Computed values

Crystal & Symmetry & Case & Functional & Remark & Result & lab value \\
\hline
Cd3ZnSSe3 & R3m, #160 & - & rev-vdW-DF2 & - & Hill-averaged shear modulus GH 16.12 GPa; aggregate Young's modulus Y (VRH) 43.82 GPa; elastic tensor component C11 78.19 GPa; elastic tensor component C12 41.93 GPa; elastic tensor component C13 36.00 GPa & - \\
antimony selenide iodide (SbSeI) & Pnma, #62 & +1% [100] uniaxial strain & PBEsol+D3 & doubtful: it includes the strain energy of another functional's geometry & E_strained − E_unstrained 0.988 meV atom⁻¹ & - \\
TiSn2Si3O12 & P2, #3 & +2% isotropic strain within the (100) plane & PET-MAD-S 1.6 (machine-learned potential) & - & E_strained − E_unstrained 1.909 meV atom⁻¹; average in-plane stress (tensile positive) 1.011 GPa & - \\
Sc4GeO8 & C2/m, #12 & with the lattice vectors of Ga4GeO8 & PBEsol & - & ⟨dNN⟩ 1.928 Å; mean distance between the Sc site and its first-shell neighbors 2.073 Å & - \\
YLiOS & P3m1 & - & GW (G₀W₀@PBE) & - & theoretical direct band gap 4.098 eV & - \\
Ni2Cu3Al3 & P4mm, #99 & at a pressure of 15 GPa & PBE & - & N(E) within ~0.2 eV of EF 0.367 states/eV per atom & - \\
In3Al3N5P & P3m1, #156 & +2.4% isotropic strain within the (0001) plane & LDA & - & N(E) within ~0.4 eV of EF 0.081 states/eV per atom & - \\
Nb3AlN4 & P-6m2, #187 & - & PBE & - & crystal density 7.142 g cm⁻³; ⟨dNN⟩ 2.190 Å; a-axis lattice constant 2.943 Å; c 11.22 Å; mean bond length between the Al site and its 6 nearest neighbours 2.128 Å & - \\
rubidium fluoride (RbF) & F-43m, #216 & - & PBE+D3(BJ) & - & formation energy from the elements -2.62 eV/atom & RbF (Fm-3m): formation enthalpy -133.23 kcal/mol (298 K) \\
KTlBr2 & P-3m1 & - & PBE & without LO-TO splitting & highest Γ-point phonon frequency 118 cm⁻¹ & - \\
AlInGa2S6 & R3, #146 & shear strain of +3.6% between the [0001] and [1-100] directions & PBEsol & doubtful & directionally averaged hole effective mass (harmonic mean) 0.669 m₀ & - \\
Li2SbOF5 & P31, #144 & -0.8% isotropic strain within the (0001) plane & HSE06@PBE & - & theoretical energy gap 4.48 eV & - \\
Sn2Ge3SSe4 & Cm, #8 & +1% isotropic strain within the (001) plane & PBEsol & - & atomic volume 23.6 Å³/atom & - \\
ordered Sn0.5Ge0.5 & I-4m2, #119 & at a pressure of 2 GPa & r²SCAN & - & N(E) within ~0.2 eV of EF 0.391 states/eV per atom; mean carrier speed at the Fermi energy 13.13 10⁵ m/s & - \\
CoPdNi2 & Pmm2, #25 & - & EAM (force field) & - & bulk modulus K 154 GPa & - \\
lutetium disilicate (Lu2Si2O7) & C2/m, #12 & - & optB88-vdW & - & theoretical energy gap 4.83 eV & optical gap 7.15 eV (10 K, exciton peak in synchrotron VUV luminescence excitation) \\
AuCrTe2 & P-3m1, #164 & +2% isotropic strain within the (11-20) plane & PBE & - & magnetization M 0.80 μ_B/atom & - \\
strontium zirconium trioxide (SrZrO3) & Pm-3m, #221 & with the lattice vectors of SrTiO3 & GW (G₀W₀@PBE) & - & theoretical energy gap 5.23 eV & - \\
vacancy-ordered double perovskite cesium titanium(IV) chloride & - & at a pressure of 4.5 GPa & PBE & - & min. optical phonon freq. at Γ (imag. as negative) 67.57 cm⁻¹ & - \\
PtFeNi6 & Fm-3m & - & PBE & - & magnetization M 0.87 μ_B/atom & - \\
delta-Ni2Al3 & P-3m1, #164 & - & EAM (force field) & - & atomic volume 15.7 Å³/atom & - \\
LiAgCl2 & P3m1, #156 & - & PET-OMat-S (machine-learned potential) & - & bulk modulus K 24 GPa & - \\
ZrNbN2 & P4/mmm & - & PBE & - & N(E) within ~0.2 eV of EF 0.464 states/eV per atom; mean carrier speed at the Fermi energy 7.905 10⁵ m/s & - \\
cadmium metavanadate (CdV2O6) & Fm-3m, #225 & at a pressure of 15 GPa & MACE-MPA-0 (machine-learned potential) & - & atomic volume 11.0 Å³/atom & CdV2O6 (C2/m) at ambient pressure: volume 12.01 Å³/atom (diffraction) \\
CaWO4 & I41/amd & - & r²SCAN & - & elastic tensor component C33 154.3 GPa; elastic tensor component C44 24.33 GPa; polycrystalline Poisson's ratio ν (Hill average) 0.337; longitudinal wave velocity of the polycrystalline aggregate 4.759 km s⁻¹; polycrystalline shear wave velocity 2.357 km s⁻¹; Debye characteristic temperature from elastic data 319.2 K & CaWO4 (tetragonal, I41/a): Poisson's ratio 0.299 (293 K, Hill average of single-crystal elastic constants), longitudinal speed of sound 4.616 km/s (293 K, Hill average of single-crystal elastic constants), transverse speed of sound 2.465 km/s (295 K, Hill average of single-crystal elastic constants), Debye temperature 349.1 K (293 K, from elastic constants, Hill average of measured adiabatic single-crystal elastic constants) \\
Zr9CoNi6Tl14 & Fm-3m, #225 & - & PBE & - & magnetization M 0.05 μ_B/atom & - \\
W7Co & Im-3m & - & EAM (force field) & - & longitudinal wave velocity of the polycrystalline aggregate 5.035 km s⁻¹; polycrystalline shear wave velocity 2.786 km s⁻¹; Debye characteristic temperature from elastic data 370.2 K & - \\
ordered Cd0.5Hg0.5Te & P-4m2, #115 & - & PBE & - & atomic volume 36.6 Å³/atom & - \\
Sn5C4Ge & R3m & -1.5% biaxial strain in the (0001) plane & rev-vdW-DF2 & - & N(E) within ~0.2 eV of EF 0.236 states/eV per atom; E_strained − E_unstrained 3.619 meV atom⁻¹; average in-plane stress (tensile positive) -2.341 GPa & - \\
hexagonal boron nitride & - & +2% [0001] uniaxial strain & LDA & - & theoretical direct band gap 3.534 eV & BN (hexagonal (layered), P63/mmc): smallest direct gap 6.42 eV (film, 300 K, photocurrent excitation spectroscopy) \\
Li2Mg3As2Se & P4/mmm, #123 & - & PET-OMAD-S (machine-learned potential) & - & min. optical phonon freq. at Γ (imag. as negative) 51.30 cm⁻¹ & - \\
ordered Mg0.5Zn0.5O & P-4m2, #115 & +2.4% isotropic strain within the (100) plane & LDA & - & E_strained − E_unstrained 9.672 meV atom⁻¹; average in-plane stress (tensile positive) 5.470 GPa & - \\